compound	symmetry	system	theory	remark	result	experimental value
Hf2SnSiO8	Cmm2	-	HSE06+BSE	-	lowest direct exciton binding energy 0.585 eV; refractive index at 589 nm including excitonic effects 2.035	-
Sc2O3	R-3	-	G0W0+BSE	-	lowest direct exciton binding energy 0.597 eV; lowest dipole-allowed exciton energy 6.399 eV; refractive index at 589 nm including excitonic effects 2.026	Sc2O3 (Ia-3): refractive index = 1.9943 (single crystal, at 589.3 nm, small-prism refractometry)
sodium nitrate	Pmmn	-	HSE06+BSE	-	lowest direct exciton binding energy 4.324 eV	-
Cl₃F	Cmc2₁	at 8 GPa	HSE06+BSE	-	lowest direct exciton binding energy 1.631 eV; lowest dipole-allowed exciton energy 3.004 eV	-
Al₂O₆W	P-31m	(0001) biaxial strain, ε = -1.2%	HSE06+BSE	-	lowest direct exciton binding energy 1.042 eV; lowest dipole-allowed exciton energy 3.383 eV; refractive index at 589 nm including excitonic effects 2.322	-
zircon-type lutetium orthovanadate	-	(001) biaxial strain, ε = +1.6%	HSE06+BSE	doubtful	lowest direct exciton binding energy 1.146 eV; lowest dipole-allowed exciton energy 4.112 eV; refractive index at 589 nm including excitonic effects 2.156	-
ordered Si₀.₅Ge₀.₅O₂	Cc	-	HSE06+BSE	-	lowest direct exciton binding energy 1.404 eV; refractive index at 589 nm including excitonic effects 1.603	-
BeCN₂	I-4m2	(001) biaxial strain, ε = +3%	HSE06+BSE	-	lowest direct exciton binding energy 1.117 eV; refractive index at 589 nm including excitonic effects 1.987	-
β-cristobalite silica	I-42d	shear strain of +1.2% between the [110] and [001] directions	HSE06+BSE	-	lowest direct exciton binding energy 1.343 eV; refractive index at 589 nm including excitonic effects 1.545	unstrained SiO2 (amorphous, vitreous silica): refractive index = 1.45; unstrained SiO2 (α-quartz, P3121): exciton binding energy = 0.6 eV (single crystal, approximate, absorption edge minus first exciton peak)
AuF₂Na	P6₃/mmc	lattice parameters set to NaAgF₂ values	HSE06+BSE	-	lowest direct exciton binding energy 0.733 eV	-
Y2VAsO8	I-4m2	-	HSE06+BSE	-	lowest direct exciton binding energy 1.703 eV; lowest dipole-allowed exciton energy 3.753 eV; refractive index at 589 nm including excitonic effects 1.998	-
SrPbF6	R-3	-	HSE06+BSE	-	lowest direct exciton binding energy 3.292 eV; lowest dipole-allowed exciton energy 3.408 eV; refractive index at 589 nm including excitonic effects 1.550	-